Cd₃Br₅Cl (Cm, no. 8) | PBE+D3(BJ) | electron effective mass: 0.29 electron masses
magnesium zinc oxide (MgZnO₂) (Amm2, no. 38), neutral interstitial O, -0.5% biaxial strain in the (101̄0) plane, 32-atom supercell | HSE06@PBE | computed widest gap near the Fermi level: 3.241 eV | computed gap between filled and empty levels: 3.241 eV; vs measured: Mg0.5Zn0.5O (alloy): band gap = 4.5 eV (film)
Cu₂WS₂Se₂ (Cmm2, no. 35) | PET-MAD-S 1.6+D3(BJ) (machine-learned potential) | lowest optical phonon at the zone centre (negative if imaginary): 81.74 cm⁻¹
lithium osmium oxide (LiOsO₃) (R3̄c, no. 167), (112̄0)-oriented surface, 5.1 Å thin film | PBEsol | work function: 5.08 eV
indium aluminum gallium arsenide (InAlGa₄As₆) (P3m1, no. 156) | LDA (remark: doubtful: it includes the strain energy of another functional's geometry) | energy of mixing from InGa5As6 and InAl5As6 in the P3m1 structure: 0.400 meV/atom
zirconium titanium nitride (ZrTi₄N₅) (C2/m, no. 12), (100)-oriented surface, 17.5 Å thin film | PBEsol | work function: 3.85 eV
intermetallic HfRh₃ (Pm3̄m, no. 221) | optB88-vdW | density of states within about 0.2 eV of the Fermi level: 0.894 states/eV per atom | mean Fermi velocity: 4.288 10⁵ m/s
MnPSe₃ (C2/m, no. 12), 2D sheet, 2-layer slab | LDA | density of states within about 0.2 eV of the Fermi level: 0.365 states/eV per atom | spin polarisation near the Fermi level: 43.43 % | largest spin moment on one atom: 4.436 μB
tetragonal YBa₂Cu₃O₆ (P4/mmm, no. 123) | r2SCAN | formation energy: -2.12 eV per atom
sodium hydride (Na₂H) (P3̄m1, no. 164), neutral Na vacancy, 27-atom supercell, H-rich conditions | PET-OMAD-S (machine-learned potential) | formation energy: 0.17 eV
LaB₄C₂ (Amm2, no. 38), substitutional Ce impurity at the La site, 1 out of 4 | MACE-MPA-0 (machine-learned potential) | substitution energy: 0.44 eV
antifluorite K₂Te, (111)-oriented surface, 19.0 Å thin film | PBEsol | ionization energy: 3.54 eV
MnP-type PtGe (Pnma, no. 62), (100)-oriented surface, 8.7 Å thin film | PBE | computed band gap: 0.00 eV; vs measured: bulk PtGe (Pnma): band gap = 0 eV (a metal, no gap)
magnesium zinc selenide (MgZnSe₂) (P3m1, no. 156), neutral Mg vacancy (site 3 of 3), 36-atom supercell | PBE (remark: doubtful: the moment doesn't fit the electron count, so bands are partly filled on this k-mesh) | computed widest gap near the Fermi level: 1.227 eV | computed gap between filled and empty levels: 0.000 eV
scandium aluminum nitride (ScAl₂N₃) (P3̄m1, no. 164), (101̄0)-oriented surface, 9.1 Å thin film | HSE06 | computed band gap: 2.22 eV
indium selenide (In₄Se₃) (Pnnm, no. 58), (100)-oriented surface, 12.1 Å thin film | LDA | electron affinity: 4.36 eV
barium nickel sulfide (BaNiS₂) (P4/nmm, no. 129), (100)-oriented surface, 4.4 Å thin film | PBEsol (remark: doubtful: it includes the strain energy of another functional's geometry) | surface energy: 0.68 J/m²
MgSiO₃ (C2/m, no. 12), (100)-oriented surface, 15.5 Å thin film | PBEsol | electron affinity: 3.29 eV
intermetallic FeCoMnNi (P4mm, no. 99) | r2SCAN | density of states within about 0.4 eV of the Fermi level: 0.493 states/eV per atom | spin polarisation near the Fermi level: -43.00 % | largest spin moment on one atom: 3.646 μB
Cd₅Se₂Te₃ (Cm, no. 8), substitutional Bi impurity at the Te site (site 1 of 3), 1 out of 9 | PBE+D3(BJ) (remark: doubtful: the moment doesn't fit the electron count, so bands are partly filled on this k-mesh) | net spin moment of the cell: 0.528 μB | largest spin moment on one atom: 0.094 μB
RuCoNi (P3m1) | PBEsol | elastic constant C12: 190.2 GPa | elastic constant C13: 131.4 GPa | elastic constant C33: 459.6 GPa | elastic constant C44: 112.5 GPa | largest spin moment on one atom: 1.325 μB | Poisson's ratio (Hill average): 0.290
gallium aluminum arsenide (Ga₅AlAs₆) (R3, no. 146), neutral As-on-Ga antisite defect (site 3 of 3), 48-atom supercell | LDA | largest spin moment on one atom: 0.000 μB
MnZn (Pm-3m), (110) surface, 8.3 Å film | LDA | density of states within about 0.2 eV of the Fermi level: 1.019 states/eV per atom | spin polarisation near the Fermi level: -60.13 % | largest spin moment on one atom: 3.078 μB
Cr2VTe4 (C2/m) | PBE | density of states within about 0.2 eV of the Fermi level: 0.531 states/eV per atom | spin polarisation near the Fermi level: 81.26 % | largest spin moment on one atom: 3.270 μB
diamond cubic Si (Fd3̄m, no. 227), (001)-oriented surface, H-capped slab of thickness 9.5 Å | r2SCAN | electron affinity: 3.74 eV
A15 V3Ge (Pm-3n), In substituting for Ge, 1 in 8 | PET-MAD-S 1.6 (machine-learned potential) | substitution energy: 1.93 eV
YB₂C₂ (P4/mbm, no. 127), substitutional La impurity at the Y site, 1 out of 8 | PET-OMAD-S (machine-learned potential) | substitution energy: 1.07 eV
intermetallic CoNiCu (Imm2, no. 44), (010)-oriented surface, 3.6 Å thin film | PBE (remark: doubtful) | density of states within about 0.2 eV of the Fermi level: 1.292 states/eV per atom
CdZn₃S₃Te (P3m1, no. 156), substitutional As impurity at the Te site, 1 out of 4 | PBEsol (remark: doubtful: the moment doesn't fit the electron count, so bands are partly filled on this k-mesh) | net spin moment of the cell: 0.559 μB | largest spin moment on one atom: 0.102 μB
mercury cadmium zinc oxide (HgCd₂ZnO₄) (P3m1, no. 156), (112̄0)-oriented surface, 8.7 Å thin film | r2SCAN (remark: doubtful: it includes the strain energy of another functional's geometry) | surface energy: 0.61 J/m²
tungsten molybdenum silicide (WMo₃Si₈) (C2/m, no. 12), neutral Si vacancy (site 2 of 4), 36-atom supercell, elemental reference states | r2SCAN | formation energy: 3.01 eV
hexagonal MoP, (112̄0)-oriented surface, 8.0 Å thin film | WC | work function: 4.59 eV